Simulation summary

At the PBEsol level, the (0001) surface of InGaO3 in R-3 (9.4 Å film) shows an electron affinity χ of 4.51 eV.
At the revPBE level, a substitutional gallium impurity at the silicon site (Ga_Si) (site 3 of 4) in ordered Sn₀.₂Si₀.₈C in P3m1 (25% Ga doping) shows a calculated width of the largest electronic gap close to E_F of 0.913 eV and a calculated HOMO-LUMO energy gap ΔE_HL of 0.000 eV.
According to optB88-vdW, a substitutional magnesium impurity at the indium site (Mg_In) in InN (1 in every 18 substituted) (remark: doubtful: it includes the strain energy of another functional's geometry) has a substitution energy E_sub of -0.56 eV.
At the PBEsol level, TiNiSi2 in Pmmn shows an a-axis length of 3.842 Å, a lattice parameter b of 5.597 Å, a length of lattice vector c of 4.843 Å, a crystal density of 5.190 g/cc, a nearest-neighbor distance averaged over all atoms of 2.370 Å and a closest atom–atom distance of 2.294 Å.
At the PBEsol level, a substitutional nitrogen impurity at the carbon site (N_C) in tetragonal LaC₂ in I4/mmm (1 in every 16 substituted) shows a density of states within about 0.4 eV of the Fermi energy of 0.333 states/eV per atom.
According to PBEsol, the (112̄0) surface of w-BN (d_slab = 5.1 Å) has a surface energy γ of 2.48 J m-2.
At the PBEsol level, a (111) film of Fe₃Pt (thickness ≈ 9 Å) (remark: doubtful) shows a spin polarization near the Fermi level of -77.10 %.
According to r²SCAN, the (11-20) surface of HgMgTe2 in R3m (4.6 Å film) has a nearest-neighbor distance averaged over all atoms of 2.737 Å, a film thickness t from the outermost nuclear positions of 2.878 Å and a closest atom–atom distance of 2.723 Å.
At the PBEsol level, a substitutional bismuth impurity at the germanium site (Bi_Ge) (site 1 of 5) in ordered Ge₂.₅Si₀.₅N₄ in Pm (1 in every 10 substituted) (remark: doubtful) shows a substitution energy E_sub of 4.74 eV.
As measured, As (Cmce) has a = 3.63, b = 10.96, c = 4.45 Å (diffraction, on the paper's own axes) and a density of 5.577 g/cm³ (arsenolamprite, calculated from X-ray cell). According to PBE+D3(BJ), As in Cmce has an a-axis length of 3.744 Å, a lattice parameter b of 10.82 Å, a length of lattice vector c of 4.292 Å, a crystal density of 5.724 g/cc, a nearest-neighbor distance averaged over all atoms of 2.484 Å and an average layer-to-layer distance of 5.410 Å.
In the lab, TlGaTe2 (I4/mcm) shows a Debye temperature of 155 K (TlSe type). According to PBE, TlGaTe₂ in I4/mcm has an elastic stiffness constant C44 of 11.87 GPa, a maximum zone-centre phonon frequency ω_max of the modelled cell of 211.4 1/cm, a Poisson's ratio ν_H in the Hill approximation of 0.268, a polycrystalline longitudinal elastic wave velocity v_l of 2.326 km/s, a v_t (polycrystal) of 1.309 km/s and a Θ_D (elastic) of 136.1 K.
In experiments on SiO2 (phase not stated), the electron affinity is 0.9 eV. According to PBE, the (101̄0) surface of α-quartz SiO₂ (d_slab = 7.2 Å) has an electron affinity χ of 5.44 eV.
At the PBE level, Ti₂AlC MAX phase in P6₃/mmc shows an average volume per atom of 14.0 Å³/atom.
According to r²SCAN, ordered Ge₀.₅Si₀.₅O₂ in P2/c has an average volume per atom of 8.4 Å³/atom.
At the PBEsol level, PdIrGe in Pm shows an average volume per atom of 14.8 Å³/atom.
At the PET-OMat-S (machine-learned potential) level, the (100) surface of GaIn₂PAs₂ in I4̄m2 (d_slab = 8.4 Å) shows a surface energy γ of 0.50 J m-2.
At the optB88-vdW level, the (100) surface of RhCo in Pmmn (d_slab = 9.1 Å) (remark: doubtful: it includes the strain energy of another functional's geometry) shows a surface energy γ of 2.77 J m-2.
At the r²SCAN level, In3Ga2As5 in Imm2 (remark: doubtful: it includes the strain energy of another functional's geometry) shows a ΔH_f of -0.40 eV per atom.
In the lab, CsBr (CsCl structure, Pm-3m) shows a Debye temperature of 149.5 K (from elastic constants, near 0 K). In the lab, CsBr (CsCl type, Pm-3m) shows a longitudinal speed of sound of 2.491 km/s (single crystal, 286 K, Hill average of single-crystal constants, ultrasonic pulse) and a transverse speed of sound of 1.408 km/s (single crystal, 298 K, Hill average of single-crystal constants, ultrasonic pulse). According to PET-OMat-S (machine-learned potential), B1 CsBr has a polycrystalline longitudinal elastic wave velocity v_l of 2.247 km/s, a v_t (polycrystal) of 1.217 km/s and a Θ_D (elastic) of 109.3 K.
At the SCAN level, Mo₂SbS₂ in P2₁/m (remark: doubtful: it includes the strain energy of another functional's geometry) shows a ΔH_f of -0.58 eV per atom.
According to PBEsol, ordered Hf₀.₂₅Ti₀.₇₅O₂ in Immm has a direction-averaged optical dielectric constant of 7.036 and a n_∞ (orientational average) of 2.653.
According to r²SCAN, In4Al2B2SbAs7 in Amm2 has a mean As NN distance of 2.235 Å.
At the rev-vdW-DF2 level, Zr substituting for Ta in TiTaC2 in R-3m (1 in 7) shows a density of states within about 0.4 eV of the Fermi energy of 0.282 states/eV per atom.
According to PBEsol, a neutral vacancy on the nitrogen sublattice (V_N) (next to 3 Si) in Hf₃Si₃N₈ in R3 (28-atom supercell, referenced to the pure elements) (remark: doubtful: it includes the strain energy of another functional's geometry) has an energy of formation of 5.04 eV.
According to LDA, B33 NiTi (remark: doubtful) has a Fermi velocity averaged over the Fermi surface of 2.039 10⁵ m/s.
According to LDA, a substitutional tin impurity at the gallium site (Sn_Ga) in full-Heusler LiIrGa₂ (1 in every 16 substituted) has a density of states within about 0.4 eV of the Fermi energy of 0.389 states/eV per atom.
At the PBEsol level, a neutral Cd interstitial in Cd2SSe in P3m1 (36-atom cell, from the pure elements) shows an energy of formation of 1.81 eV.
According to PBEsol, Na2GeTeO6 in R3 has a calculated VBM–CBM gap of 2.94 eV.
At the PBEsol level, a neutral O vacancy in TiAlO3 in R3c (40-atom cell, from the pure elements) shows an energy of formation of 6.17 eV.
According to PBEsol, Na₃Ba₃Bi₂P in P6̄ has an average volume per atom of 32.7 Å³/atom.
In the lab, BaFe2As2 (122-type iron arsenide, I4/mmm) shows a work function of 1.8 eV ((001) face, photoemission spectroscopy). According to PBE, the (101) surface of Ba-122 (BaFe₂As₂) (d_slab = 7.6 Å) (remark: doubtful) has a vacuum work function of 3.17 eV.
At the PBE level, the (112̄0) surface of InScZnO₄ in R3m (d_slab = 6.8 Å) shows a calculated direct band gap of 1.931 eV.